Simulation summary

Task: estimate the PET-OMat-S (machine-learned potential) result for trigonal lithium zirconium nitride (P-3m1) (ε_[11-20] = -1%, uniaxial).
Answer: volume 10.2 Å3/atom

As measured, CaTe (Fm-3m) has a volume of 31.93 Å³/atom (diffraction).
Q: What does DFT (PBEsol) give for rock-salt calcium telluride (Fm-3m)?
A: The volume is 31.2 Å3/atom.

Q: What does r2SCAN meta-GGA give for tetragonal ordered Hf0.25Zr0.75C (P4/mmm)?
A: The volume is 12.9 Å3/atom.

Experimentally, MgB2SnO6 (R-3) has a volume of 9.55 Å³/atom (diffraction).
Q: What does DFT (PBEsol) give for rhombohedral MgB2SnO6 (R-3)?
A: The volume is 9.6 Å3/atom.

Q: What does DFT (PBEsol) give for cubic ordered Zr0.25Ti0.75NiSn (P-43m)?
A: The volume is 17.3 Å3/atom.

When unstrained ZnS (F-43m) is measured, the volume is 20.51 Å³/atom (diffraction).
Q: What does PBE+D3(BJ) give for zinc-blende ZnS (F-43m) (ε_[111] = -1.6%, uniaxial)?
A: The volume is 19.7 Å3/atom.

When CaS (Fm-3m) at ambient pressure is measured, the volume is 23.03 Å³/atom (diffraction).
Q: What does PBE+D3 give for rock-salt calcium sulfide (Fm-3m) (pressurized to 1 GPa)?
A: The volume is 22.4 Å3/atom.

Experimentally, unstrained Ag (Fm-3m) has a volume of 17.05 Å³/atom (293 K, diffraction).
Q: What does DFT-LDA give for fcc silver ((001) biaxial strain, ε = +0.75%)?
A: The volume is 16.2 Å3/atom.